{"compound": "Sc3RhGa3Ge2", "space_group": "P-62m", "method": "r2SCAN", "Im ε_inter at ħω = 3 eV": 19, "Im ε_inter at ħω = 5 eV": 10}
{"compound": "Sc4CoRu2Sn", "space_group": "R-3m, no. 166", "method": "r2SCAN", "net magnetization [Bohr magnetons per atom]": 0.00}
{"compound": "CeAcB12", "space_group": "P4/mmm, no. 123", "method": "r2SCAN", "net magnetization [Bohr magnetons per atom]": 0.00}
{"compound": "La5Sc4Si4", "space_group": "I4/m, no. 87", "method": "r2SCAN", "N(EF) [per eV per atom]": 0.52}
{"compound": "SnSO4", "space_group": "P-1, no. 2", "method": "r2SCAN+rVV10 shifted to the HSE06 gap", "RI (long-wavelength limit)": 1.85, "ε∞": 3.44, "real part of the complex refractive index at 589 nm": 1.89, "Δn (long-wavelength limit)": 0.053, "birefringence Δn at 589 nm": 0.061, "Abbe no.": 32}
{"compound": "EuNi2B2C", "space_group": "I4/mmm, no. 139", "method": "r2SCAN", "Eu 5d contribution to N(EF) in states per eV per Eu atom": 0.32, "Eu 4f contribution to N(EF) in states per eV per Eu atom": 1.37, "Ni 3d contribution to N(EF) in states per eV per Ni atom": 0.63, "B 2p contribution to N(EF) in states per eV per B atom": 0.17, "C 2p contribution to N(EF) in states per eV per C atom": 0.11}
{"compound": "Sc3Zn3O", "space_group": "Fd-3m, no. 227", "method": "r2SCAN", "N(EF) [per eV per atom]": 0.51}
{"compound": "Y3Cu3Sb4", "space_group": "I-43d, no. 220", "method": "r2SCAN", "Bader volume averaged over Y sites [Å^3]": 16.0, "Bader volume averaged over Cu sites [Å^3]": 16.4, "Bader volume averaged over Sb sites [Å^3]": 30.5}
{"compound": "SrPtAuSb2", "space_group": "P2_1/m, no. 11", "method": "r2SCAN", "plasma frequency [eV]": 3.78, "√⟨v_F²⟩ [×10⁵ m/s]": 6.87, "ρ0λ product [×10⁻¹⁶ Ω m²]": 25.0, "smallest principal plasma frequency [eV]": 2.78, "plasma frequency along the direction where it is highest [eV]": 4.49, "best-axis ρλ [×10⁻¹⁶ Ω m²]": 18.4}
{"compound": "Zn4SiS6", "space_group": "Cc, no. 9", "method": "r2SCAN", "convex hull distance ΔE_hull [meV per atom]": 70, "cohesion energy [eV/atom]": 3.42, "density [g/cm³]": 3.69}
{"compound": "CsRbGeSe3", "space_group": "C2/m, no. 12", "method": "r2SCAN+rVV10", "convex hull distance ΔE_hull [meV per atom]": 0.0, "cohesion energy [eV/atom]": 3.35, "density [g/cm³]": 4.15}
{"compound": "CaPtAu2Ga4", "space_group": "R-3m, no. 166", "method": "r2SCAN", "450 nm reflectance [%]": 68, "550 nm reflectance [%]": 72, "633 nm reflectance [%]": 71, "650 nm reflectance [%]": 71}
{"compound": "MgMoF6", "space_group": "C2/m", "method": "r2SCAN+U+rVV10", "theoretical Eg [eV]": 1.90}
{"compound": "C2H3InO5", "space_group": "I-42d, no. 122", "method": "r2SCAN+rVV10", "electron effective mass m* [m_0]": 3.60}
{"compound": "AlMoBr7", "space_group": "Pc, no. 7", "method": "r2SCAN+U+rVV10", "theoretical Eg [eV]": 0.57}
{"compound": "Nb2Ag", "space_group": "Fmmm", "method": "r2SCAN", "Ag–Ag nearest-neighbor distance [Å]": 2.78, "Nb–Nb nearest-neighbor distance [Å]": 2.78}
{"compound": "V6Mo5Sn", "space_group": "Immm", "method": "r2SCAN", "N(EF) [per eV per atom]": 0.70}
{"compound": "zircon-type ScVO4", "space_group": "I4_1/amd, no. 141", "lab value": "bulk modulus = 178 GPa (zircon, 300 K, high-pressure powder XRD)", "method": "r2SCAN", "incompressibility [GPa]": 165}
{"compound": "TaPt9Ga2", "space_group": "P4/mmm", "method": "r2SCAN", "Bader volume averaged over Ta sites [Å^3]": 11.3, "Bader volume averaged over Pt sites [Å^3]": 16.6, "Bader volume averaged over Ga sites [Å^3]": 10.6}
{"compound": "TaMn2Pt", "space_group": "P4/mmm, no. 123", "method": "r2SCAN", "optical dielectric constant (real part, 633 nm)": 11, "imaginary part of the relative permittivity at 633 nm": 32}
{"compound": "La8P3Te4S", "space_group": "R-3m, no. 166", "method": "r2SCAN+rVV10", "N(EF) [per eV per atom]": 0.39}
{"compound": "LaPt2Au3", "space_group": "P6/mmm", "method": "r2SCAN", "lanthanum 5d occupation number per atom": 1.9, "centroid of the occupied La 5d PDOS (EF = 0) [eV]": -3.43, "lanthanum 4f occupation number per atom": 0.2, "centroid of the occupied La 4f PDOS (EF = 0) [eV]": -2.37, "platinum 5d occupation number per atom": 9.1, "centroid of the occupied Pt 5d PDOS (EF = 0) [eV]": -2.83}
{"compound": "Li3Zn2SbO6", "space_group": "C2/m, no. 12", "method": "r2SCAN", "electron effective mass for density of states calculations [m_0]": 0.43, "conduction band effective density of states Nc at 300 K [per cm³]": 7.1e+18, "CB1–CB2 separation [eV]": 3.22, "valence-band hole effective mass [m_0]": 2.6, "valence-band density-of-states effective mass [m_0]": 4.9, "300 K effective density of valence-band states NV [per cm³]": 2.7e+20}
{"compound": "K6Na15Tl18H", "space_group": "Pm-3", "method": "r2SCAN", "Bader volume averaged over K sites [Å^3]": 25.5, "Bader volume averaged over Na sites [Å^3]": 12.4, "Bader volume averaged over Tl sites [Å^3]": 48.3, "Bader volume averaged over H sites [Å^3]": 5.6}